Calculated properties

Al2Ge2O7 (space group C2/c)
functional: PBEsol
average volume per atom: 11.5 Å^3/atom
experimental value: volume 11.39 Å³/atom (diffraction)

trigonal Ga2In2PSb3 (space group P3m1), (0001) plane strained biaxially by -1.6%
functional: r²SCANh
remark: doubtful
theoretical minimum direct band gap: 0.224 eV

cubic ZnAgCr4Te8 (space group F-43m)
functional: PET-OMat-S (machine-learned potential)
average volume per atom: 27.0 Å^3/atom

tetragonal CH4N2Se (space group P-421m), (001)-plane biaxial strain: +3%, cell clamped out of plane
functional: MACE-MPA-0+D3(BJ) (machine-learned potential)
total energy per atom referenced to zero strain: 1.537 meV/atom
average in-plane stress (tensile positive): 0.483 GPa

trigonal C6H16ClN (space group P31c), P = 0.5 GPa
functional: r²SCAN+D3(BJ)
minimum optical phonon frequency ω_min at the Γ point (imaginary modes negative): 44.10 1/cm

trigonal CsGeSbBr6 (space group P312)
functional: MACE-MPA-0 (machine-learned potential)
formation energy: -1.06 eV/atom

monoclinic AlCd2AgSe4 (space group Cm)
functional: HSE06
average volume per atom: 27.0 Å^3/atom

tetragonal Sn2Mn2Lu (space group I4/mmm), (100) plane strained biaxially by -3%
functional: HSE06
remark: not the ground state
N(E) within ~0.2 eV of EF: 0.515 states/eV per atom
highest spin magnetic moment among all atomic sites: 4.328 μ_B
total energy per atom referenced to zero strain: 13.05 meV/atom
average in-plane stress (tensile positive): -3.191 GPa